crystal, space group, case, functional, remark, result, expt.
PbHgZnTe3, I4mm, at 1 GPa, r2SCAN meta-GGA, -, mean density of states in a window of roughly ±0.2 eV centred on E_F 0.462 states/eV per atom, -
Ge6Si5C3, "Cm, monoclinic", "uniaxial ε_[001] = +2%, ε_⊥ = 0", AM05, -, mean density of states in a window of roughly ±0.4 eV centred on E_F 0.080 states/eV per atom, -
InAl4As4Sb, "R3m, rhombohedral", (0001) in-plane biaxial strain of -1%, MACE-MPA-0 (machine-learned potential), -, energy difference ΔE with respect to the unstrained lattice 2.072 meV per atom; half-trace of the in-plane stress tensor (compression negative) -1.314 GPa, -
Ca2Ni2Al, Immm, -, DFT (PBEsol), -, enthalpy of formation -0.3 eV/atom, -
C3H6O, "P2_1/c, monoclinic", at 6 gigapascals, HSE06+BSE, -, E_b^exc of the direct-exciton ground state 2.424 eV; E_X (lowest bright state) 4.168 eV; refractive index at λ = 589 nm from the Bethe–Salpeter equation 1.816, -
Fe7Ni2, "P-31m, trigonal", -, PBEsol+SOC, -, mean density of states in a window of roughly ±0.2 eV centred on E_F 0.941 states/eV per atom; largest on-site spin moment 2.584 μ_B; magnitude of the largest atomic orbital magnetic moment 0.073 μ_B, -
Pt2NiSn, "P4/mmm, tetragonal", -, GAM, without LO-TO splitting, highest phonon wavenumber at q = 0 (without LO–TO splitting) 209 1/cm, -
MgCl2, -, "freestanding sheet, both in-plane lattice constants changed by +1%", HSE06 hybrid DFT, without LO-TO splitting, highest phonon wavenumber at q = 0 (without LO–TO splitting) 389 1/cm, -
Lu2Cu2S5, "P4_2/m, tetragonal", -, HSEsol, -, computed electronic band gap 0.0 eV, -
In4B3P7, Imm2, at 3 GPa, TM, -, computed electronic band gap 0.4 eV, -
AsSe2, "R-3m, rhombohedral", -, DFT-LDA, -, enthalpy of formation 0.0 eV/atom, -
ZnCoS2, "P-4m2, tetragonal", in the ZnCoSe2 lattice, HSE12s, -, computed electronic band gap 3.9 eV, -
Ti2Mo5Co, "Pmmm, orthorhombic", uniaxial strain ε = +2% along [100], HSE06 hybrid DFT, -, mean density of states in a window of roughly ±0.2 eV centred on E_F 0.547 states/eV per atom; spin polarisation of the electronic states near the Fermi level 19.93 %; largest on-site spin moment 1.810 μ_B, -
Mn6ZnSnN2, "P4/mmm, tetragonal", uniaxial strain ε = +1% along [100], r2SCAN meta-GGA, -, mean density of states in a window of roughly ±0.2 eV centred on E_F 0.497 states/eV per atom; spin polarisation of the electronic states near the Fermi level -47.29 %; largest on-site spin moment 3.531 μ_B; energy difference ΔE with respect to the unstrained lattice 0.724 meV per atom; tension-positive uniaxial stress 1.689 GPa, -
Eu2CuH6, "P-3m1, trigonal", -, DFT (PBEsol), -, elastic stiffness coefficient c13 36.49 GPa; elastic stiffness coefficient c33 129.8 GPa; elastic stiffness coefficient c44 52.48 GPa; largest on-site spin moment 6.513 μ_B; ν (Hill average) 0.235; polycrystalline longitudinal elastic wave velocity v_l 4.364 km s⁻¹, -
C4H6O2S2, "P-1, triclinic", -, r2SCAN+rVV10, -, mean atomic volume 10 Å³ per atom, "volume 10.92 Å³/atom (153 K, diffraction)"
Ca4SnGeS6, "C2/m, monoclinic", -, DFT (PBEsol), -, mean atomic volume 22 Å³ per atom, -
IrN2, P21/c, -1% uniaxial strain along [010], HSE06 hybrid DFT, -, a-axis lattice constant 4.824 Å; lattice constant b 4.836 Å; c 4.865 Å; density 13.55 g/cm3; mean nearest-neighbor separation 1.613 Å; minimum first-shell coordination distance d_min of Ir 2.020 Å, -
Al3MoRu2, "P4/mmm, tetragonal", in the Ti3MoRu2 lattice, DFT (PBEsol), -, bulk modulus B_0 162 GPa, -
Hf4InAl, Cmmm, -, PET-MAD-S 1.6 (machine-learned potential), -, enthalpy of formation -0.2 eV/atom, -
C15 NbCo2, Fd-3m, "-3.6% uniaxial strain along [111], other dimensions held", DFT (PBEsol), -, mean density of states in a window of roughly ±0.2 eV centred on E_F 1.498 states/eV per atom; energy difference ΔE with respect to the unstrained lattice 25.47 meV per atom; tension-positive uniaxial stress -19.08 GPa, -
ZnTa2O6, P42/mnm, -, BEEF-vdW, doubtful, electron effective mass m* 1.38 m0, -
Mg3Zn3S5Se, "P1, triclinic", -, HSE06 hybrid DFT, -, a-axis lattice constant 6.855 Å; lattice constant b 6.871 Å; c 7.525 Å; density 3.226 g/cm3; mean nearest-neighbor separation 2.384 Å; minimum first-shell coordination distance d_min of Mg 2.430 Å, -
SnSe, F-43m, -, MACE-MPA-0 (machine-learned potential), -, enthalpy of formation -0.2 eV/atom, SnSe (Pnma): formation enthalpy -89.96 kJ/mol